Calculated properties

Q: What does r2SCAN, from the Fermi surface give for Al<sub>2</sub>Si (Immm)?
A: The average plasma frequency is 12.47 eV.

Task: estimate the r2SCAN+rVV10 result for InAl<sub>3</sub>As<sub>4</sub> (R3m) (temperature: 300).
Answer: κ<sub>ph</sub> ∥ c (300 K, BTE, r2SCAN) 14.09 W/m·K

Task: estimate the r2SCAN meta-GGA result for ScIr<sub>2</sub>Al (Fm-3m).
Answer: atomic volume 14.9 Å³/atom

Experiment gives ZnS (P63mc) a band gap of 3.85 eV (4H).
Task: estimate the HSE06 hybrid DFT result for 4H-zinc sulfide (P6<sub>3</sub>mc).
Answer: computed bandgap energy 3.41 eV

Q: What does r2SCAN meta-GGA give for Fe2CoNi (Fm-3m)?
A: The magnetic moment is 2.20 μ_B/atom.

Task: estimate the r2SCAN meta-GGA result for BaSrHgSn (Amm2).
Answer: shear modulus of elasticity 12 GPa and Young's modulus 31 GPa

Task: estimate the DFT (PBEsol) result for the (0001) surface of Hf<sub>2</sub>CPo (P6<sub>3</sub>/mmc).
Answer: surface energy σ 0.68 J m⁻²

Task: estimate the r2SCAN, for the best-conducting or the mean polarisation result for Ba<sub>3</sub>Hg<sub>5</sub> (P6<sub>3</sub>/mcm).
Answer: lowest plasmon resonance energy (max-conductivity or avg. polarization) 6.46 eV

In experiments on Cs2TeCl6 (Fm-3m), the optical gap is 3.15 eV (powder, 300 K, UV-vis absorption).
Q: What does HSE06 hybrid DFT give for vacancy-ordered double perovskite cesium tellurium chloride?
A: The computed bandgap energy is 3.29 eV.

Q: What does r2SCAN meta-GGA give for RuBeSi (I4mm)?
A: The crystallographic density D<sub>x</sub> is 6.88 g/cm^3, the energy relative to the most stable decomposition products is 55 meV atom⁻¹ and the cohesion energy is 5.51 eV atom⁻¹.

Task: estimate the r2SCAN meta-GGA result for D019 Ti<sub>3</sub>Ga (P6<sub>3</sub>/mmc).
Answer: shear modulus of elasticity 59 GPa and Young's modulus 154 GPa

Q: What does r2SCAN meta-GGA give for W<sub>14</sub>O<sub>37</sub>N (Pmmm) (no spin)?
A: The crystallographic density D<sub>x</sub> is 7.53 g/cm^3, the cohesion energy is 6.46 eV atom⁻¹ and the total density of states (TDOS) at E<sub>F</sub> is 0.214 per eV per atom.

Q: What does r2SCAN+rVV10 give for barium thiosilicate (Pnma)?
A: The magnetic moment is 0.00 μ_B/atom.

Q: What does r2SCAN, with independent particles give for Mo<sub>2</sub>AlSi<sub>3</sub> (P3<sub>1</sub>12)?
A: The film extinction coefficient at 365 nm is 2.16 and the n<sub>film</sub>(365 nm) is 4.06.

Q: What does DFT (PBEsol) give for Na2Al4O7 (P-1)?
A: The atomic volume is 10.3 Å³/atom.

Q: What does r2SCAN meta-GGA give for Cs3Ta3O6(BO3)2 (P31m)?
A: The atomic volume is 14.0 Å³/atom.

Task: estimate the first-order quasi-harmonic phonons in HSE06 (with r2SCAN's k-mesh correction) result for Ga4Si3P4N12 (P-43n).
Answer: HSE06 equilibrium volume at 300 K with phonon contributions 12.16 Å³/atom, fraction of the positive contribution to thermal expansion canceled by modes with negative Grüneisen parameters at 300 K (HSE06) 8 %, lattice thermal expansion coefficient (1/a)(da/dT) at 300 K using HSE06 2.1 ×10⁻⁶ K⁻¹, thermal expansion coefficient along the b axis at 300 K (HSE06) 2.1 ×10⁻⁶ K⁻¹, HSE06 linear thermal expansivity parallel to c at T = 300 K 2.1 ×10⁻⁶ K⁻¹ and lowest principal CTE at 300 K (HSE06) 2.1 ×10⁻⁶ K⁻¹

Q: What does r2SCAN with the gap of HSE06, with independent particles give for ZnBeIn<sub>4</sub>S<sub>8</sub> (F-43m)?
A: The max. principal optical refractive index extrapolated to zero photon energy is 2.50 and the single-oscillator energy E<sub>0</sub> is 6.3 eV.

Experiment gives TaNb2Sn (Pm-3n) a superconducting temperature of 16.4 K.
Q: What does Eliashberg theory (on r2SCAN's linear response, with PBEsol's spin-orbit correction) give for TaNb<sub>2</sub>Sn (Ama2) (spin-orbit: if heavy)?
A: The superconducting T<sub>c</sub> within the isotropic approximation to Eliashberg theory is 16.2 K, the T<sub>c</sub> (anisotropic Eliashberg, r2SCAN, any SOC correction included) is 17.2 K, the electron-phonon coupling constant λ is 1.54, the α²F-weighted log-average phonon energy from r2SCAN, including any correction for SOC is 12.0 meV, the Sommerfeld coefficient γ (r2SCAN, SOC-corrected where applicable) is 27.99 mJ/(mol K²) and the clean-limit λ<sub>L</sub> (r2SCAN, SOC-corrected where applicable) is 97 nm.

Q: What does r2SCAN meta-GGA give for CsZn₂P₂ (cesium zinc phosphide) (I4/mmm)?
A: The crystallographic density D<sub>x</sub> is 4.54 g/cm^3, the energy relative to the most stable decomposition products is 70 meV atom⁻¹, the cohesion energy is 2.48 eV atom⁻¹ and the total density of states (TDOS) at E<sub>F</sub> is 0.37 per eV per atom.

Q: What does r2SCAN+rVV10 give for Li<sub>2</sub>BaGeSe<sub>4</sub> (I-42m)?
A: The B<sub>0</sub> is 38 GPa.

Task: estimate the r2SCAN meta-GGA result for Ga2GeO5 (C2/m).
Answer: ΔH<sub>f</sub> -1.96 eV atom⁻¹

Q: What does Boltzmann equation in r2SCAN give for AgCu2Sc3Se6 (C2/m)?
A: The off-diagonal share of the lattice thermal conductivity at 300 K from r2SCAN Boltzmann transport is 34.00 % and the mean fractional phonon linewidth at T = 300 K from r²SCAN Boltzmann transport calculations is 7.50 %.

Q: What does vdW-DF3-opt2 give for Rb<sub>4</sub>Pd<sub>2</sub>PoSe<sub>2</sub>S (Pmma)?
A: The magnetic moment is 0.00 μ_B/atom.